DFT results

formula  space group  case  method  remark  result  experiment
ordered Hg₀.₅Zn₀.₅Se  No. 8  -  hybrid DFT (HSE06)  -  lattice parameter a 13.89 Å; lattice constant b 4.181 Å; cell length c 7.292 Å; calculated density 6.743 g/cm^3; average nearest-neighbour interatomic distance 2.521 Å; conventional unit cell angle β 99.68 deg  -
Ag1 Gd1 Mg1  No. 189  -  DFT (PBEsol)  not the ground state  lattice parameter a 7.639 Å; cell length c 4.138 Å; calculated density 6.895 g/cm^3; average nearest-neighbour interatomic distance 2.925 Å; separation of the closest pair of atoms 2.791 Å  a = 7.68, c = 4.199 Å
Nb1 Se7 Te1 W3  No. 156  -  r2SCAN+D3(BJ)  -  lattice parameter a 3.365 Å; cell length c 26.18 Å  -
Cl4 Hg1 Ti2  No. 12  -  r2SCAN+D3(BJ)  -  lattice parameter a 18.17 Å; lattice constant b 3.222 Å; cell length c 5.829 Å; conventional unit cell angle β 92.56 deg  -
Ba2MgAg3Sn4  C222  -  DFT (r2SCAN)  -  lattice parameter a 6.716 Å; lattice constant b 6.735 Å; cell length c 12.07 Å  -
Cu9 In2 Sc1  No. 12  -  DFT (r2SCAN)  -  lattice parameter a 8.534 Å; lattice constant b 4.926 Å; cell length c 8.524 Å  -
Ag1 Ga1 V1  No. 129  Cr on the vanadium site, 1/8 substitution  DFT (r2SCAN)  -  lattice parameter a 3.099 Å; cell length c 9.396 Å; avg. dopant–NN distance (9 neighbors) 2.547 Å; relative change in volume per atom -0.677 %  -
In1 Pt7  No. 225  -  DFT (r2SCAN)  -  lattice parameter a 7.956 Å  -
H2 In1 O5 P1  No. 2  -  hybrid DFT (HSE06)  -  lattice parameter a 5.505 Å; lattice constant b 5.522 Å; cell length c 6.606 Å; calculated density 4.003 g/cm^3; average nearest-neighbour interatomic distance 1.408 Å; separation of the closest pair of atoms 0.980 Å  a = 5.434, c = 6.545 Å (single crystal, single-crystal X-ray diffraction, on the paper's own axes), density = 4.088 g/cm³ (triclinic, calculated from X-ray cell)
Al2 Cu1 Ir2 Ni1 Zr2  No. 115  Hf on the Zr site, doped with 25% hafnium  DFT (r2SCAN)  -  lattice parameter a 4.428 Å; cell length c 6.228 Å; avg. dopant–NN distance (8 neighbors) 2.687 Å; relative change in volume per atom -0.418 %  -
Pt2AuZn6  C2/m  Ag substituting for Zn (next to 3 Au, 4 Pt and 5 Zn), 1 in 24  DFT (r2SCAN)  -  lattice parameter a 8.522 Å; lattice constant b 3.882 Å; cell length c 8.259 Å; avg. dopant–NN distance (12 neighbors) 2.797 Å; relative change in volume per atom 0.878 %  -
Pt1 S8 Sn2 Zr1  No. 12  Ga on the Sn site, 1/4 substitution  DFT (r2SCAN)  -  lattice parameter a 12.38 Å; lattice constant b 7.367 Å; cell length c 7.009 Å; avg. dopant–NN distance (6 neighbors) 2.480 Å; relative change in volume per atom -2.158 %  -
CrB-type nickel monoboride  -  Al on the Ni site, 1/12 substitution  DFT (r2SCAN)  -  lattice parameter a 2.967 Å; lattice constant b 7.352 Å; cell length c 2.963 Å; avg. dopant–NN distance (7 neighbors) 2.229 Å; relative change in volume per atom 2.309 %  -
Cu1 Pt1 Ta1 Zn1  No. 216  Mn on the Pt site, 1/8 substitution  DFT (r2SCAN)  -  lattice parameter a 6.146 Å; avg. dopant–NN distance (8 neighbors) 2.585 Å; relative change in volume per atom -0.961 %  -
Mo2 Se8 Ti1 W1  No. 44  -  r2SCAN+rVV10  -  lattice parameter a 3.333 Å; lattice constant b 25.92 Å; cell length c 5.820 Å  -
As4 In7 P3  No. 146  -  DFT (r2SCAN)  -  lattice parameter a 11.26 Å; cell length c 10.42 Å  -